Computed values

formula  space group  system  theory  result  observed
cubic bismuth silicon oxide (Bi₁₂SiO₂₀)  I23, No. 197  -  PBE0  isotropic shear modulus 26.0 GPa; polycrystalline Young's modulus E 68.1 GPa; isotropic transverse contraction ratio 0.307; second-order elastic constant C11 121 GPa; second-order elastic constant C12 27.5 GPa; second-order elastic constant C13 27.5 GPa  shear modulus 33 GPa, Young's modulus 84 GPa, Poisson's ratio 0.28, C11 129 GPa (sillenite), C12 30.2 GPa
tetragonal calcium carbide (CaC₂)  I4/mmm, No. 139  -  B3LYP  lattice parameter along the a axis 3.932 Å; lattice parameter c 6.400 Å  a = 3.88, c = 6.37 Å (CaC2 I, tI6)
magnesite (magnesium carbonate)  R3̄c, No. 167  -  rVV10, Reuss's bound, as under hydrostatic pressure  bulk modulus B 109 GPa  bulk modulus 113.8 GPa (calcite-type rhombohedral, acoustic measurement)
pyrite-type NiSe2  Pa-3  -  BLYP  calculated bandgap energy 0.00 eV  -
scheelite-type europium(II) tungstate  -  -  DFT-r2SCAN  magnetic moment per atom 1.17 Bohr magnetons per atom  -
orthorhombic intermetallic CePt  Cmcm, No. 63  -  r²SCAN+D3  heat of formation -1.15 eV per atom  formation enthalpy -207.6 kJ/mol, or -1.076 eV/atom (298 K, high temperature calorimetry)
CdSb-type zinc monoarsenide  -  based on the r2SCAN crystal structure  GLLB-SC  calculated smallest direct band-gap energy Eg,dir 0.91 eV  -
tetragonal thallium cadmium tin selenide Tl₂CdSnSe₄  I4̄2m, No. 121  -  MS2  cell volume per atom 28.0 A^3/atom  -